Calculated properties

* Fe₂BiAlO₆ [R3, rhombohedral]: MACE-MPA-0 (machine-learned potential) cell volume per atom 11.5 A^3/atom
* monoclinic LiBO₂, -2.25% uniaxial deformation along [001]: PBEsol a-axis length 5.886 Å, lattice parameter b 4.372 Å, c-axis length 6.261 Å, calculated density 2.280 g/cm^3, avg. NN distance rNN 1.497 Å, d_min(Li–first shell) 1.925 Å [measured: LiBO2 (monoclinic, infinite BO2 chains, P21/c): a = 5.853, b = 4.346 Å (single crystal, P2_1/c setting, single-crystal XRD, on the paper's own axes); unstrained LiBO2 (P21/c): density 2.18 g/cm³]
* Hg3SeTe2 [P3m1], on the lattice of Cd3SeTe2: PBE incompressibility 40 GPa
* IrGa [Pm-3m], on the lattice of CoGa: RPBE calculated band gap 0.00 eV